DFT results

Q: What does DFT (LDA) give for the (010) surface of Ru2SnSeS2 (space group Pc, #7) (film 18.1 angstroms in thickness) (remark: doubtful: it includes the strain energy of another functional's geometry)?
A: The surface energy is 1.35 J/m².

Task: estimate the DFT-PBE result for Ba3CaZn2N4 (space group Amm2, #38).
Answer: electron effective mass 0.76 electron masses

Task: estimate the DFT-PBEsol result for the Va_P^{0} defect in CaCuP (space group P63/mmc, #194) (24-atom supercell, elemental reference states).
Answer: formation energy 3.84 eV

Q: What does DFT-PBE give for Co3NiCu2 (space group C2/m, #12)?
A: The shortest distance between two atoms is 2.450 Å.

Task: estimate the DFT-PBE result for the (110) surface of SnSiGe2 (space group I-42d, #122) (H-passivated thin film, t = 8.3 Å).
Answer: surface energy relative to the bulk and H2 molecules 0.338 J/m²

Q: What does DFT-PBEsol give for ZrTi3Si4 (space group Pmmm, #47)?
A: The lattice constant a is 3.658 Å, the lattice constant b is 4.276 Å, the lattice constant c is 7.664 Å, the density is 4.809 g/cm³, the mean distance to the nearest neighbour is 2.626 Å and the mean distance from Zr to its 12 nearest neighbours is 2.808 Å.

Q: What does DFT-PBE give for Sn3PbTe4 (space group Pm-3m, #221)?
A: The bulk modulus is 41 GPa.

Task: estimate the DFT (LDA) result for the (11-20) surface of BaTlSiH (space group P3m1) (11.3 Å film).
Answer: ionization energy 3.92 eV

Measurements on ZrO2 (phase not stated) find an electron affinity of 2.5 eV.
Q: What does PBE0@PBE give for the (010) surface of monoclinic ZrO2 (space group P21/c) (7.8 Å film)?
A: The electron affinity is 0.94 eV.

Experiment gives CdGa2S4 (I-4) a hole mass of 0.59 m_e (single crystal, 10 K, analysis of measured exciton spectra).
Task: estimate the mBJ result for CdGa2S4 (space group C2, #5).
Answer: hole mass (harmonic mean over directions) 0.710 m_e

Q: What does HSEsol give for a 2D slab of ZrTiP2Cl2 (remark: doubtful)?
A: The electron affinity is 4.56 eV.

Task: estimate the DFT-PBE result for Sn3GeSe4 (space group R3m, #160) (remark: doubtful: it includes the strain energy of another functional's geometry).
Answer: formation energy -0.35 eV per atom

When undoped BN (zinc blende, F-43m) is measured, the band gap is 6.1 eV (indirect).
Q: What does DFT-HSE06 give for the Si_N defect in BN (space group F-43m, #216) (1-in-27 replacement)?
A: The calculated widest gap near the Fermi level is 2.780 eV, the calculated gap between filled and empty levels is 0.000 eV and the largest spin moment on one atom is 0.197 μB.

Q: What does DFT-PBEsol give for In2AlP2Sb (space group P-3m1)?
A: The elastic constant C33 is 109.9 GPa, the elastic constant C44 is 36.52 GPa, the Poisson's ratio (Hill average) is 0.328, the longitudinal speed of sound in a polycrystal is 4.449 km/s, the transverse speed of sound in a polycrystal is 2.249 km/s and the elastic Debye temperature is 271.7 K.

Task: estimate the DFT-PBEsol result for InGaPSb (space group Pm, #6).
Answer: mean distance from P to its 4 nearest neighbours 2.500 Å

Task: estimate the DFT-PBE result for the (100) surface of TiNiSi2 (space group Pmn21, #31) (film 5.7 angstroms in thickness).
Answer: density of states within about 0.2 eV of the Fermi level 0.749 states/eV per atom